DFT results

r2SCAN gives Ba2HoOsO6 in Fm-3m a formation energy per atom of -2.80 eV atom⁻¹. r2SCAN gives Fe4CoIr3 in Im-3m, no. 229 a formation energy per atom of -0.17 eV atom⁻¹. PBE gives Rh5In6 in P4/mmm, no. 123 a formation energy per atom of -0.38 eV atom⁻¹. r2SCAN predicts that Rb4MnSe3 in Cc has a formation energy per atom of -1.14 eV atom⁻¹. r2SCAN+D4 gives LaBr3 in P63/mmc, no. 194 a formation energy per atom of -2.15 eV atom⁻¹. Experimentally, LaBr3 (P63/m) has a formation enthalpy of -904.3 kJ/mol (298.15 K, quoted from Cordfunke and Konings' critical assessment). PBE predicts that CuV2O6 in P-1, no. 2 has a formation energy per atom of -1.93 eV atom⁻¹. r2SCAN+U gives FeV2O5 in P1, no. 1 a formation energy per atom of -2.21 eV atom⁻¹. r2SCAN predicts that NiAs-type CrSb has a formation energy per atom of -0.15 eV atom⁻¹. In the lab, it shows a formation enthalpy of -5.999 kJ/mol (powder, 298 K, high-temperature direct synthesis calorimetry). r2SCAN+rVV10 gives Pb2OICl in Cmme, no. 67 a formation energy per atom of -1.21 eV atom⁻¹. r2SCAN gives BaLaSbO4 in I4mm, no. 107 a formation energy per atom of -2.61 eV atom⁻¹. r2SCAN predicts that Hf5NiSb3 in P63/mcm, no. 193 has a formation energy per atom of -0.58 eV atom⁻¹. HSE06 predicts that Ba3Ag3Bi2Sb in P3m1, no. 156 has a formation energy per atom of -0.83 eV atom⁻¹.